Task: estimate the rev-vdW-DF2 result for trigonal Pb5Ge3O11 in P3.
Answer: formation energy -1.52 eV per atom

Task: estimate the optB86b-vdW result for Aurivillius-phase SrBi2Nb2O9 in Cmc2_1.
Answer: formation energy -2.47 eV per atom

Task: estimate the vdW-DF3-opt2 result for Ba2CuTeO6 in C2/m.
Answer: formation energy -1.97 eV per atom

Q: What does optB88-vdW give for orthorhombic Cs2MgGe3Se8 in P2_12_12_1?
A: The formation energy is -0.75 eV per atom.

Task: estimate the r2SCAN0 result for Nb2CAs MAX phase in P63/mmc.
Answer: formation energy -0.84 eV per atom

Q: What does optB88-vdW give for CdSiP2 in I-42d?
A: The formation energy is -0.22 eV per atom.
As measured, it has a formation enthalpy of -108.8 kJ/mol.

Task: estimate the rev-vdW-DF2 result for brannerite-type MgV2O6.
Answer: formation energy -2.60 eV per atom
Experimentally, it has a formation enthalpy of -2200 kJ/mol (298 K, Kubaschewski's thermochemical tables).

Q: What does B3LYP give for KAl3(SO4)2(OH)6 in R-3m?
A: The formation energy is -1.96 eV per atom.
In experiments on KAl3(SO4)2(OH)6 (R-3m), the formation enthalpy is -2.0608 eV/atom (alunite, 298 K).

Task: estimate the PBE+D3 result for monoclinic Tl2Hg3Se4 in C2/c.
Answer: formation energy -0.25 eV per atom

Q: What does r²SCAN give for orthorhombic Cu3PS4 in Pmn2_1?
A: The formation energy is -0.38 eV per atom.

Q: What does PBE0 give for NdTe2 in P4/nmm?
A: The formation energy is -1.48 eV per atom.

Task: estimate the GGA-PBEsol result for TeI4 in I41/amd.
Answer: formation energy -0.09 eV per atom
Experiment gives TeI4 (phase not stated) a formation enthalpy of -35.9 kJ/mol (298.15 K, heat of solution).

Task: estimate the rev-vdW-DF2 result for monoclinic Na7Co2O6 in C2/c.
Answer: formation energy -1.35 eV per atom

Q: What does BLYP give for Rb3Sb2Br9 in P-3m1?
A: The formation energy is -1.18 eV per atom.

Task: estimate the r2SCAN+rVV10 result for cubic Pd2ZrSn in Fm-3m.
Answer: formation energy -0.78 eV per atom

Task: estimate the HSEsol result for InN.
Answer: formation energy -0.02 eV per atom
Measurements on it find a formation enthalpy of -4.6 kcal/mol (wurtzite, 298 K).

Task: estimate the r2SCAN0 result for NaCl-type NaBr.
Answer: formation energy -1.87 eV per atom
As measured, it has a formation enthalpy of -361.4 kJ/mol, or -1.873 eV/atom (B1, 298 K).

Q: What does vdW-DF-cx give for rhombohedral InF3 in R-3c?
A: The formation energy is -2.53 eV per atom.
As measured, InF3 (R-3c) has a formation enthalpy of -1189 kJ/mol.

Task: estimate the r²SCAN result for α-TeO2 in P4_12_12.
Answer: formation energy -1.06 eV per atom
In experiments on it, the formation enthalpy is -77.3 kcal/mol (298 K).

Q: What does r2SCAN0 give for Y2Mo4O15 in P21/c?
A: The formation energy is -2.55 eV per atom.

Task: estimate the PET-MAD (a learned potential that was trained on r2SCAN), at its own relaxed structure and not DFT's result for B11 TiAg in P4/nmm.
Answer: formation energy -0.06 eV per atom
Experimentally, it has a formation enthalpy of -3.199 kJ/mol (powder, direct synthesis calorimetry).

Q: What does LDA give for tetragonal Zn3P2S8 in P-4n2?
A: The formation energy is -0.49 eV per atom.

Q: What does GGA-PBE give for monoclinic As2Te3?
A: The formation energy is -0.01 eV per atom.
When As2Te3 (C2/m) is measured, the formation enthalpy is -9 kcal/mol (298 K).

Task: estimate the vdW-DF2 result for defect chalcopyrite CdIn2Te4 in I-4.
Answer: formation energy -0.39 eV per atom

Task: estimate the GGA-PBE result for tetragonal Zn3As2 in P4_2/nmc.
Answer: formation energy -0.14 eV per atom
In experiments on it, the formation enthalpy is -136 kJ/mol, or -0.282 eV/atom.

Q: What does MS2 give for vacancy-ordered double perovskite Rb2TeBr6 in Fm-3m?
A: The formation energy is -1.10 eV per atom.

Task: estimate the AM05 result for C15 NbCr2.
Answer: formation energy -0.04 eV per atom
As measured, it has a formation enthalpy of -20.9 kJ/mol (cubic, 298 K).

Q: What does AM05 give for L12 PdAu3 in Pm-3m?
A: The formation energy is -0.07 eV per atom.
Measurements on PdAu3 (alloy, Fm-3m) find a formation enthalpy of -32 kJ/mol (298 K, direct reaction calorimetry).

Q: What does GGA-PBE give for tetragonal Na2ZnGe2Se6 in I4/mcm?
A: The formation energy is -0.62 eV per atom.

Task: estimate the vdW-DF-cx result for half-Heusler HfPtSn.
Answer: formation energy -0.96 eV per atom

Q: What does RPA give for monoclinic Sb2O5 in C2/c (r2SCAN-optimized structure)?
A: The formation energy is -1.42 eV per atom.
Measurements on it find a formation enthalpy of -234 kcal/mol (298 K).

Q: What does r2SCAN+D3 give for GdIn3 in Pm-3m?
A: The formation energy is -0.55 eV per atom.